Y3Ni6Al2 (Im-3m): theory against experiment

Volume: expt.: 16.10 Å³/atom (diffraction) | calculated: DFT (PBE) 16.07 Å³/atom; DFT (r2SCAN) 15.92 Å³/atom
Lattice constant a: expt.: 8.94 Å (Ce3Ni6Si2 type); 8.915 Å (diffraction) | calculated: DFT (r2SCAN) 8.882 Å; DFT (PBE) 8.909 Å